First-principles data

We ran HSE06 on HgZn2Se2Te [P3m1] and found that its volume is 27.1 Å³/atom.
When tetragonal Ti2HfIr2CoGa2 [#115] is calculated with r2SCAN, the lattice constant a is 3.931 Å, the lattice constant c is 7.695 Å, the density is 11.97 g/cm³, the mean distance to the nearest neighbour is 2.638 Å and the mean distance from Ga to its 13 nearest neighbours is 2.812 Å.
We ran vdW-DF3-opt2 on Pd2AuCu2 [Cmcm] (remark: doubtful: the cell and its end members may not have kept one structure) and found that its energy of mixing from Au3Cu2 and Pd3Cu2 in the I4/mmm structure is -46.06 meV/atom.
We ran GAM on monoclinic Cd3Zn2Te3Se2 [#8] and found that its hole mass (harmonic mean over directions) is 0.148 m_e and its energy of mixing from Cd3Zn2Se5 and Cd3Zn2Te5 in the Cm structure is 15.75 meV/atom.
We ran OFR2 on hafnium at the zirconium position in orthorhombic ZrMnP [#62] (12.5% Hf doping) and found that its density of states within about 0.4 eV of the Fermi level is 0.417 states/eV per atom, its spin polarisation near the Fermi level is -22.32 %, its net spin moment of the cell is 15.68 μB and its largest spin moment on one atom is 2.113 μB.
We ran PBEsol on cubic Ti2Co6B [#225] and found that its lowest optical phonon at the zone centre (negative if imaginary) is 159.0 cm⁻¹.
When a neutral Sb vacancy (site 5 of 7) in In3Ga2Al2Sb7 [Cm] (42-atom cell, from the pure elements) is calculated with PBEsol (remark: doubtful), the defect formation energy is 1.95 eV.
When tetragonal TiTaSb [#139] is calculated with r²SCAN+SOC, the density of states within about 0.4 eV of the Fermi level is 0.584 states/eV per atom.
We ran PBEsol on a (110)-oriented surface of Ga-III (t_film = 18.0 Å) and found that its work function is 4.30 eV. Experimentally, Ga (Cmce) has a work function of 4.2 eV.
When the (010) surface of CdZn2Te3 [Imm2] (13.2 Å film) is calculated with LDA, the ionization energy is 5.40 eV.
We ran HISS on indium at the gallium position in orthorhombic Mn2Zn5Ga [#55] (1 in every 4 substituted) and found that its density of states within about 0.4 eV of the Fermi level is 0.289 states/eV per atom, its spin polarisation near the Fermi level is -33.78 %, its net spin moment of the cell is 27.85 μB and its largest spin moment on one atom is 3.998 μB.
When the (010) surface of Cs2In2As2O [C2/m] (8.7 Å film) is calculated with AM05, the calculated smallest direct gap is 0.999 eV.
When the (001) surface of Y2OS2 [P21/c] (13.4 Å film) is calculated with HSE03, the ionization energy is 6.56 eV.
When the (001) surface of CsHg2GaSe4 [I222] (4.6 Å film) is calculated with PBEsol, the surface energy is 0.14 J/m2.
When a thin film exposing the (100) face of Sc2Ni6Si (slab thickness of about 8 Å, indexed in the ordered cell, Ni atoms nearest the surface replaced with Pt) is calculated with vdW-DF-cx, the density of states within about 0.2 eV of the Fermi level is 0.607 states/eV per atom.
When the (010) surface of V3Cu [Cmmm] (5.8 Å film) is calculated with r2SCAN, the mean distance to the nearest neighbour is 2.455 Å, the distance between the film's outermost nuclei is 3.953 Å and the shortest distance between two atoms is 2.420 Å.
We ran r2SCAN on a (0001)-oriented surface of rhombohedral Au [#166] (t_film = 21.4 Å) and found that its mean distance to the nearest neighbour is 2.890 Å, its distance between the film's outermost nuclei is 19.36 Å and its shortest distance between two atoms is 2.890 Å.
We ran r²SCAN-L on germanium at the titanium position in 1T-TiTe2 [#164] (5.56% Ge doping) and found that its density of states within about 0.4 eV of the Fermi level is 0.460 states/eV per atom.
We ran PBEsol on Ti2NbVO8 [Imm2] and found that its density of states within about 0.4 eV of the Fermi level is 0.393 states/eV per atom, its spin polarisation near the Fermi level is 69.58 %, its shear modulus (Hill average) is 104.0 GPa, its Young's modulus (Hill average) is 270.1 GPa, its largest spin moment on one atom is 1.238 μB and its Poisson's ratio (Hill average) is 0.299.
When InGaAl4As6 [Cm] is calculated with r²SCAN-L, the hole mass (harmonic mean over directions) is 0.221 m_e.
We ran r²SCAN+rVV10 on a (11-20)-oriented surface of trigonal PbGeTeO6 [#149] (t_film = 10.2 Å) and found that its ionization energy is 7.45 eV.
We ran HSE06 on a 2D sheet of monoclinic Sn4Ge4Se5Te3 [#6] (2-layer) (remark: doubtful: the cells may differ in a second way, such as a distortion that only some of them made, so their differences needn't come from the stated change) and found that its calculated band gap is 0.63 eV.
When iodine at the tellurium position in tetragonal V2Te [#129] (1 in every 8 substituted) is calculated with rVV10, the density of states within about 0.4 eV of the Fermi level is 0.893 states/eV per atom.
We ran PBEsol on the neutral niobium vacancy (9-fold site) in triclinic Nb4Ru5Ir [#2] (30-atom supercell) and found that its density of states within about 0.4 eV of the Fermi level is 0.769 states/eV per atom.